chalcopyrite lithium indium selenide (I-42d) by DFT (LDA) (remark: doubtful: it includes the strain energy of another functional's geometry) => formation energy per atom -0.84 eV/atom
Ni2GaSb (Pmn2_1) by DFT-PBEsol => formation energy per atom -0.29 eV/atom
ZrNi4As2 (P4_2/mnm) by WC (remark: doubtful: it includes the strain energy of another functional's geometry) => formation energy per atom -0.55 eV/atom
BaSnGe2 (Cmcm) by PET-MAD-S 1.6 (machine-learned potential) => formation energy per atom -0.39 eV/atom
YScAlN3 (P2/m) by DFT (LDA) (remark: doubtful: it includes the strain energy of another functional's geometry) => formation energy per atom -1.82 eV/atom
VMoN2 (P-6m2) by DFT-PBE (remark: doubtful: it includes the strain energy of another functional's geometry) => formation energy per atom -0.64 eV/atom
Al2AsSb (Pmn2_1) by PET-OMAD-S+D3(BJ) (machine-learned potential) => formation energy per atom -0.18 eV/atom
Zn2NCl (P3m1) by DFT (LDA) (remark: doubtful: it includes the strain energy of another functional's geometry) => formation energy per atom -0.45 eV/atom
In4Ga4As3P5 (Amm2) by DFT (LDA) (remark: doubtful: it includes the strain energy of another functional's geometry) => formation energy per atom -0.27 eV/atom
rock-salt SrO (Fm-3m) by LAK (remark: doubtful: it includes the strain energy of another functional's geometry) => formation energy per atom -3.03 eV/atom [lab value: formation enthalpy -592 kJ/mol (298 K, Kubaschewski thermochemical tables)]
NaReO4 (I41/a) by DFT-PBEsol => formation energy per atom -1.78 eV/atom [lab value: formation enthalpy -1057 kJ/mol (evaluated thermochemical data)]
In2GaP2As (Imm2) by DFT (r2SCAN) => formation energy per atom -0.41 eV/atom
BaMgSi (P4/nmm) by rev-vdW-DF2 (remark: doubtful: it includes the strain energy of another functional's geometry) => formation energy per atom -0.42 eV/atom
In4AsSb3 (Amm2) by DFT (LDA) => formation energy per atom -0.11 eV/atom
SiSe2 (Fdd2) by DFT-PBE => formation energy per atom -0.44 eV/atom [lab value: SiSe2 (Ibam): formation enthalpy -180 kJ/mol, or -0.61 eV/atom (298 K, thermochemical tables)]
TiZrSn2S8 (C2/m) by PET-OMat-S (machine-learned potential) => formation energy per atom -0.84 eV/atom
W2MoSi6 (C2/m) by DFT-PBEsol => formation energy per atom -0.49 eV/atom
Al3InPAs2Sb (Amm2) by DFT (r2SCAN) => formation energy per atom -0.15 eV/atom
YSc3InN5 (I4mm) by DFT-PBE (remark: doubtful: it includes the strain energy of another functional's geometry) => formation energy per atom -1.41 eV/atom
half-Heusler DyPtBi by SevenNet-l3i5 (machine-learned potential) => formation energy per atom -1.04 eV/atom
Sn12Si7Ge (Pm) by DFT-PBEsol => formation energy per atom 0.12 eV/atom
In2S2Se (C2) by DFT-PBEsol (remark: doubtful: it includes the strain energy of another functional's geometry) => formation energy per atom -0.52 eV/atom
Sr3Ca3Hg4 (Amm2) by DFT (LDA) (remark: doubtful: it includes the strain energy of another functional's geometry) => formation energy per atom -0.52 eV/atom
gamma′-AlCo3 by DFT-PBEsol => formation energy per atom -0.18 eV/atom